First-principles data

rhombohedral In2GaAlO6 (R3, #146); DFT (PBEsol) (remark: doubtful); directionally averaged hole effective mass (harmonic mean) 1.855 mₑ
IrCoNiSi6 (P3m1); DFT (PBEsol); near-Fermi-level density of states (DOS, window half-width ≈ 0.2 eV) 0.240 states/eV per atom
orthorhombic TiO2 (titanium dioxide) (Pnma, #62), shear strain of +2.25% between the [100] and [001] directions; DFT (r2SCAN); calculated minimum direct band gap 3.755 eV [lab value: unstrained TiO2 (anatase, I41/amd): smallest direct gap = 3.98 eV (experiment quoted from earlier work)]
Ti4AlN3 (P63/mmc), -1% biaxial strain in the (0001) plane; GFN1-xTB (tight binding); minimum optical phonon frequency ω_min at the Γ point (imaginary modes negative) 56.92 cm^-1
trigonal HfSi7C8 (P3m1, #156); DFT (PBE); atomic volume 11.2 Å^3/atom
orthorhombic Hg2ZnTe3 (Imm2, #44), uniaxial [010] strain of +3%; DFT (LDA); calculated bandgap energy 0.00 eV
RuFe3Si4 (R3); DFT (PBE) (remark: doubtful: the gap is so narrow that the bands may be crossed or inverted); calculated bandgap energy 0.11 eV
β′-AgZn (Pm-3m, #221), -1.5% (001) biaxial strain; DFT (PBEsol); near-Fermi-level density of states (DOS, window half-width ≈ 0.2 eV) 0.242 states/eV per atom; Fermi-surface average of vF 14.73 10⁵ m/s; ⟨σ∥⟩ (tension positive) -0.218 GPa